C8H6N4OS (P-1): theory against experiment

Volume
- calculated, r2SCAN+rVV10: 10.55 Å³/atom
- experiment: 11.24 Å³/atom (293 K, diffraction)